r2SCAN run on V3Cr (#123), in the unit cell of Ta3Cr (remark: doubtful) finished: net moment = 0.44 μB/atom
MACE-MPA-0 (machine-learned potential) run on BaSrMgMoO6 (F-43m) finished: elastic Debye temperature = 502.7 K
PBEsol+U+SOC run on HfZrTi2P2 (#107) finished: density of states within about 0.2 eV of the Fermi level = 0.506 states/eV per atom
r2SCAN+SOC run on Ti2NAs (#160) finished: energy of formation = -1.41 eV/atom
HSE06 run on CrSi2-type TaGe2, under an applied pressure of 20 GPa finished: volume = 14.5 Å³/atom; vs experimental value: TaGe2 (P6222) at ambient pressure: volume 15.79 Å³/atom (diffraction)
PBEsol run on Hf3Ru2Ni (#123) finished: elastic constant C33 = 271.5 GPa, elastic constant C44 = 73.95 GPa, Drude plasma energy (mean over directions) = 4.627 eV, Drude plasma energy (in the basal plane) = 4.435 eV, Drude plasma energy (along c) = 4.988 eV, resistivity times mean free path, ρλ (mean over directions) = 10.68 10⁻¹⁶ Ω m²
MS1 run on BaAgAl3 (#107) finished: volume = 23.4 Å³/atom
rVV10 run on NSe (C2/c), at 1 GPa finished: volume = 17.7 Å³/atom